Calculated properties

[r²SCAN+rVV10] tetragonal RuSi2O7 (I4/m): V/N = 13.6 Å³/atom
[HSE] Nd2NiPtO6 (P21/c) (remark: 4f levels left out): theoretical bandgap = 3.48 eV
[r²SCAN+U] monoclinic HfCu2O5 (P2_1): formation enthalpy = -1.68 eV atom⁻¹
[HSE] AlMoO4F (C2/c): formation enthalpy = -2.56 eV atom⁻¹
[r²SCAN+U] monoclinic Fe2O3 (C2/m): elastic shear modulus = 59 GPa, Young modulus = 156 GPa; vs expt.: Fe2O3 (R-3c): Young's modulus = 228 GPa (298 K); Fe2O3 (α-alumina structure, R-3c): shear modulus = 88.2 GPa (single crystal, 300 K, dislocation shear modulus from single-crystal stiffnesses, not isotropic average)
[r²SCAN] MnCo3NiAl4 (Cmmm): elastic shear modulus = 90 GPa, Young modulus = 228 GPa
[r²SCAN+rVV10] NiRh4Bi5 (Cmcm): V/N = 20.9 Å³/atom
[HSE] tetragonal Mn4CsAsS3 (P4_2/m): theoretical smallest valence-to-conduction band separation at the same k-point = 2.53 eV, ρ = 3.92 g/cm3, decomposition energy (negative if stable) = 45 meV/atom
[HSE] tetragonal Bi3Ba4KO (I4/mcm): theoretical smallest valence-to-conduction band separation at the same k-point = 1.43 eV
[r²SCAN+rVV10] trigonal AlCO4 (P-3) (remark: the magnetic order is undecided): maximum local moment m_max = 0.57 Bohr magnetons, saturation magnetic polarisation Js = 0.07 T, lowest energy among non-FM spin configurations, referenced to FM = 0.0 meV per magnetic atom
[r²SCAN] AgAl3O5 (P-62m): formation enthalpy = -2.73 eV atom⁻¹
[r²SCAN] thiospinel Ti2MgS4: formation enthalpy = -1.58 eV atom⁻¹
[r²SCAN] tetragonal Al2IrMn (P4/mmm): net magnetization = 0.67 μB per atom
[the RPA on a reaction (on r²SCAN's orbitals)] rhombohedral AlSiSe (R-3m), reaction: release_Se: RPA energy of the decomposition reaction yielding solid selenium = 1.95 eV per Se atom
[r²SCAN+rVV10] monoclinic WZr2Se7 (P2_1/m): ρ = 6.89 g/cm3, decomposition energy (negative if stable) = 59 meV/atom, cohesive energy = 5.02 eV atom⁻¹, DOS(EF) = 0.12 per eV per atom
[r²SCAN+rVV10] hexagonal GaI3 (P6_322), no spin: ρ = 4.84 g/cm3, cohesive energy = 2.27 eV atom⁻¹; vs expt.: GaI3 (phase not stated): density = 4.5 g/cm³, cohesive energy = 2.15 eV per atom (heats of formation)